Within DFT-LDA, AlBN₂ (P-4m2) is found to have an average volume per atom of 8 Å3/atom.
Mn₂Fe₃Co₃ (Pmm2) was studied in MEAM (force field), where its average volume per atom equals 12 Å3/atom.
Within r2SCAN meta-GGA, huanzalaite (magnesium wolframate) is found to have an average volume per atom of 11 Å3/atom. Experiment gives MgWO4 (P2/c) a volume of 11.00 Å³/atom (diffraction).
potassium yttrium tetrafluoride (R-3m) was studied in PET-MAD-S 1.6 (machine-learned potential), where its average volume per atom equals 16 Å3/atom. As measured, KYF4 (P32) has a volume of 16.39 Å³/atom (293 K, diffraction).
Within BLYP, RhAuSn₂ (P-3m1) is found to have an average volume per atom of 23 Å3/atom.
Within DFT (PBE), In₃GaSbAs₃ (Pm) is found to have an average volume per atom of 30 Å3/atom.
In₂PAs (P-4m2) (ε_[001] = -1%, uniaxial) was studied in GFN1-xTB (tight binding), where its average volume per atom equals 27 Å3/atom.
ScTlMo₂O₈ (P-3m1) (ε_[0001] = +1.2%, uniaxial) was studied in DFT (PBEsol), where its average volume per atom equals 18 Å3/atom.